Calculated properties

Calculations on rock-salt SnSe (110) (6.4 Å film) with GGA-PBEsol yield a mean distance to the nearest neighbour of 2.890 Å, a distance between the film's outermost nuclei of 4.064 Å and a shortest distance between two atoms of 2.856 Å.

Calculations on a (111)-oriented slab of NiSi2 (about 9 Å thick, with Cu for the outermost Si) with LDA yield a density of states within about 0.2 eV of the Fermi level of 0.415 states/eV per atom.

Calculations on Sn substituting for Al in AlPS4 (space group P-42c, tetragonal) (1 in 4) with PBE+D3(BJ) yield a lattice constant c of 8.312 Å, a mean distance from the doped site to its 4 nearest neighbours of 2.595 Å and a change in volume per atom of 2.167 %.

With GGA-PBEsol, we obtain for the (11-20) surface of InGaN2 (space group P3m1) (8.4 Å film) an ionization potential of 5.45 eV.

Calculations on the neutral Zr vacancy in ordered Hf0.5Zr0.5C (space group P4/mmm, tetragonal) (32-atom cell) with GGA-PBEsol yield a density of states within about 0.4 eV of the Fermi level of 0.251 states/eV per atom.

Calculations on N substituting for O (6-fold site) in A-type La2O3 (1 in 18) with MACE-MPA-0 (machine-learned potential) yield a substitution energy of 4.66 eV.

Calculations on GaBAl2N2P2 (space group Pm, monoclinic) with GGA-PBEsol yield a mean electron mass of 0.36 electron masses.

With r²SCAN, we obtain for LaLuO3 (space group P21/m, monoclinic) an energy of formation of -3.77 eV per atom.

Calculations on ordered Sb2SeS0.5Te1.5 (space group C2/m, monoclinic) with r²SCAN (remark: doubtful: it includes the strain energy of another functional's geometry) yield an energy of formation of -0.16 eV per atom.

Calculations on PbF4 (space group I4/mmm) with PET-OMat-S+D3(BJ) (machine-learned potential) yield a volume of 15.4 Å³ per atom. Measurements on it find a volume of 14.48 Å³/atom (diffraction).

With PET-OMat-S (machine-learned potential), we obtain for CoCu (space group C2/m, monoclinic) a shear modulus (Hill average) of 65.56 GPa, a Young's modulus (Hill average) of 174.1 GPa, a Poisson's ratio (Hill average) of 0.328, a longitudinal speed of sound in a polycrystal of 5.338 km/s, a transverse speed of sound in a polycrystal of 2.703 km/s and an elastic Debye temperature of 401.6 K.

Calculations on Sb substituting for Te in ordered MgS0.75Te0.25 (space group P3m1, trigonal) (1 in 4) with LDA (remark: doubtful: the moment doesn't fit the electron count, so bands are partly filled on this k-mesh) yield a net spin moment of the cell of 0.556 μB and a largest spin moment on one atom of 0.274 μB.